- monoclinic NbWS5 (space group P2_1/m): r2SCAN+rVV10 formation energy -0.96 eV/atom
- tetragonal K2PtBr6 (space group P4/mnc), +0.75% biaxial strain parallel to (001): PET-OMAD-S (machine-learned potential) volume 30.0 Å³/atom; vs measured: unstrained K2PtBr6 (Fm-3m): volume = 30.80 Å³/atom (diffraction)
- tetragonal Cs3OsO4 (space group I4/mmm): SCAN density of states within about 0.2 eV of the Fermi level 0.656 states/eV per atom, spin polarisation near the Fermi level 100 %, largest spin moment on one atom 0.657 μB
- ZnS (space group P63mc): DFT-LDA theoretical smallest direct gap 2.123 eV; vs measured: ZnS (sphalerite, F-43m): band gap = 3.6 eV
- trigonal GaAl5P6 (space group P31m), uniaxial strain ∥ [11-20]: +1%: AM05 theoretical band gap 1.62 eV
- rhombohedral Ag3Au3O4 (space group R-3m), uniaxial strain ∥ [0001]: +3.6%: DFT (r2SCAN) volume 16.9 Å³/atom
- TiNbC (space group P-3m1), P-3m1 order with 12% unlike pairs: DFT (PBEsol) volume 13.4 Å³/atom
- orthorhombic TaCoSe5 (space group Cmcm), uniaxial strain ∥ [100]: +2.25%: rVV10 volume 21.9 Å³/atom
- cubic Be4OsGe (space group F-43m), constrained to the Be4FeGe lattice: MACE-MPA-0 (machine-learned potential) longitudinal speed of sound in a polycrystal 7.679 km/s, transverse speed of sound in a polycrystal 3.998 km/s, elastic Debye temperature 644.3 K
- trigonal Pb2CdBr6 (space group P-31m), uniaxial strain ∥ [11-20]: -1%: hybrid DFT (HSE06) theoretical smallest direct gap 3.632 eV
- SrScS2 (space group Imma), C2/m order: DFT (r2SCAN) density 3.691 g/cm³, mean distance to the nearest neighbour 2.737 Å, lattice constant a 7.888 Å, lattice constant b 11.23 Å, lattice constant c 7.993 Å
- Pb2Sn2MgSe5 (space group R3m), on the lattice of Pb2Sn2MgS5: hybrid DFT (HSE06) theoretical band gap 0.00 eV
- tetragonal Au8In (space group I4/mmm), uniaxial strain ∥ [110]: -1.5%: DFT (r2SCAN) lattice constant a 8.743 Å, lattice constant c 4.221 Å, density 17.40 g/cm³, mean distance to the nearest neighbour 2.913 Å, shortest distance from In to its first shell of neighbours 2.916 Å, longest distance from In to its first shell of neighbours 2.968 Å
- orthorhombic Ag2MnGaSe4 (space group Ama2): SevenNet-0 (machine-learned potential) highest zone-centre vibration of the computed cell 232.3 cm⁻¹, energy relative to the I-4 order 13.94 meV/atom
- trigonal BaScP2O8 (space group P-3m1): MACE-MPA-0 (machine-learned potential) (remark: without LO-TO splitting) highest zone-center phonon frequency 971 cm-1
- trigonal ZrPt2Se3Te3 (space group P3m1): rVV10 theoretical band gap 0.00 eV